Computed values

- CdHgMgSe$_{4}$Zn (space group #6): DFT-PBE Voigt–Reuss–Hill shear modulus 17.18 GPa, polycrystalline Young's modulus (Hill) 45.89 GPa, Γ-point frequency of the computational cell's topmost phonon branch 280.3 cm^-1, enthalpy of mixing ΔH$_{mix}$ from the Pmm2 end members MgCd$_{2}$HgSe$_{4}$ and MgZn$_{2}$HgSe$_{4}$ 1.766 meV/atom, Hill-averaged Poisson ratio 0.336, aggregate compressional wave velocity V$_{P}$ 3.586 km s⁻¹
- ordered CdTe$_{0.5}$S$_{0.5}$ (space group #115): DFT-PBE Voigt–Reuss–Hill shear modulus 14.49 GPa, polycrystalline Young's modulus (Hill) 39.08 GPa, enthalpy of mixing ΔH$_{mix}$ from the F$\bar{4}$3m end members CdTe and CdS 37.70 meV/atom, Hill-averaged Poisson ratio 0.348, aggregate compressional wave velocity V$_{P}$ 3.472 km s⁻¹, transverse wave speed c$_{T}$ in a polycrystalline solid 1.675 km s⁻¹
- Ni$_{5}$Pt$_{3}$Si$_{4}$ (space group #156): SevenNet-0 (machine-learned potential) Voigt–Reuss–Hill shear modulus 18.64 GPa, polycrystalline Young's modulus (Hill) 53.38 GPa, C$_{11}$ 235.1 GPa, C$_{12}$ 217.6 GPa, C$_{13}$ 120.3 GPa, C$_{33}$ 100.9 GPa
- Co$_{2}$Cu (space group #139): PET-OMat-S (machine-learned potential) Voigt–Reuss–Hill shear modulus 74.52 GPa, polycrystalline Young's modulus (Hill) 195.4 GPa, C$_{11}$ 289.5 GPa, C$_{12}$ 80.44 GPa, C$_{13}$ 151.2 GPa, C$_{33}$ 206.0 GPa
- Al$_{2}$CoCu (space group #31): EAM (force field) (remark: doubtful: it relaxed to a cell whose proportions differ from the given one's by over 8%) Voigt–Reuss–Hill shear modulus 23.79 GPa, polycrystalline Young's modulus (Hill) 63.88 GPa
- NiPtSi$_{2}$Ti$_{2}$ (space group #26): DFT-PBE Voigt–Reuss–Hill shear modulus 101.3 GPa, polycrystalline Young's modulus (Hill) 256.0 GPa, Hill-averaged Poisson ratio 0.263, aggregate compressional wave velocity V$_{P}$ 6.292 km s⁻¹, transverse wave speed c$_{T}$ in a polycrystalline solid 3.568 km s⁻¹, θ$_{D}$ from the mean sound velocity 488.9 K
- BiSbSTe2 (space group R3m): PET-OMat-S+D3(BJ) (machine-learned potential) Voigt–Reuss–Hill shear modulus 20.70 GPa, polycrystalline Young's modulus (Hill) 52.60 GPa, C$_{11}$ 75.71 GPa, C$_{12}$ 23.46 GPa, C$_{13}$ 26.84 GPa, C$_{33}$ 46.42 GPa
- Zr3SnO8 (space group R-3): DFT-PBEsol Voigt–Reuss–Hill shear modulus 94.37 GPa, polycrystalline Young's modulus (Hill) 249.5 GPa, Hill-averaged Poisson ratio 0.322, aggregate compressional wave velocity V$_{P}$ 7.575 km s⁻¹, transverse wave speed c$_{T}$ in a polycrystalline solid 3.880 km s⁻¹, θ$_{D}$ from the mean sound velocity 573.5 K
- CGeSi$_{4}$ (space group #156): PET-OMAD-S (machine-learned potential) Voigt–Reuss–Hill shear modulus 57.32 GPa, polycrystalline Young's modulus (Hill) 144.6 GPa, C$_{11}$ 166.1 GPa, C$_{12}$ 52.45 GPa, C$_{13}$ 60.94 GPa, C$_{33}$ 242.7 GPa
- LiNbO3-type LiO$_{3}$Ta: MACE-MPA-0+D3(BJ) (machine-learned potential) Voigt–Reuss–Hill shear modulus 89.65 GPa, polycrystalline Young's modulus (Hill) 218.1 GPa, C$_{11}$ 234.8 GPa, C$_{12}$ 54.31 GPa, C$_{13}$ 81.78 GPa, C$_{33}$ 252.0 GPa [experimental value: shear modulus = 92.02 GPa (trigonal, 298 K, Hill average of measured adiabatic single-crystal elastic constants), Young's modulus = 200 GPa (approximate value), C11 = 233 GPa (298 K), C12 = 46.43 GPa (296 K, ultrasonic velocities), C13 = 81.1 GPa (single crystal, 298 K, constant electric field), C33 = 275 GPa (single crystal, 298 K, constant field)]
- Ge$_{3}$La$_{3}$Sc (space group #187): DFT-r2SCAN Voigt–Reuss–Hill shear modulus 29.12 GPa, polycrystalline Young's modulus (Hill) 74.98 GPa, C$_{11}$ 104.1 GPa, C$_{12}$ 54.94 GPa, C$_{13}$ 40.65 GPa, C$_{33}$ 67.74 GPa
- Ta2NbMoC3 (space group Pm): PET-OMat-S (machine-learned potential) Voigt–Reuss–Hill shear modulus 115.4 GPa, polycrystalline Young's modulus (Hill) 302.3 GPa, Γ-point frequency of the computational cell's topmost phonon branch 684.2 cm^-1, enthalpy of mixing ΔH$_{mix}$ from the R3m end members Ta$_{2}$Nb$_{2}$C$_{3}$ and Ta$_{2}$Mo$_{2}$C$_{3}$ -1.123 meV/atom
- ordered Cs$_{0.75}$Rb$_{0.25}$H (space group #221): optB88-vdW Voigt–Reuss–Hill shear modulus 8.36 GPa, polycrystalline Young's modulus (Hill) 20.18 GPa, enthalpy of mixing ΔH$_{mix}$ from the Fm$\bar{3}$m end members RbH and CsH 10.00 meV/atom, Hill-averaged Poisson ratio 0.206, aggregate compressional wave velocity V$_{P}$ 2.620 km s⁻¹, transverse wave speed c$_{T}$ in a polycrystalline solid 1.594 km s⁻¹
- HfO$_{4}$W (space group #4): DFT-PBEsol (remark: doubtful) Voigt–Reuss–Hill shear modulus 102.6 GPa, polycrystalline Young's modulus (Hill) 271.7 GPa, Hill-averaged Poisson ratio 0.324, aggregate compressional wave velocity V$_{P}$ 5.995 km s⁻¹, transverse wave speed c$_{T}$ in a polycrystalline solid 3.058 km s⁻¹, θ$_{D}$ from the mean sound velocity 462.2 K
- CsAg3Cl4 (space group Pm-3m): MACE-MPA-0 (machine-learned potential) Voigt–Reuss–Hill shear modulus 7.15 GPa, polycrystalline Young's modulus (Hill) 19.59 GPa, Γ-point frequency of the computational cell's topmost phonon branch 253.4 cm^-1, Hill-averaged Poisson ratio 0.370, aggregate compressional wave velocity V$_{P}$ 2.778 km s⁻¹, transverse wave speed c$_{T}$ in a polycrystalline solid 1.263 km s⁻¹
- ordered CdTe$_{0.75}$S$_{0.25}$ (space group #215): Stillinger-Weber (force field) Voigt–Reuss–Hill shear modulus 23.25 GPa, polycrystalline Young's modulus (Hill) 59.79 GPa, enthalpy of mixing ΔH$_{mix}$ from the F$\bar{4}$3m end members CdTe and CdS 23.63 meV/atom, Hill-averaged Poisson ratio 0.286, aggregate compressional wave velocity V$_{P}$ 3.689 km s⁻¹, transverse wave speed c$_{T}$ in a polycrystalline solid 2.021 km s⁻¹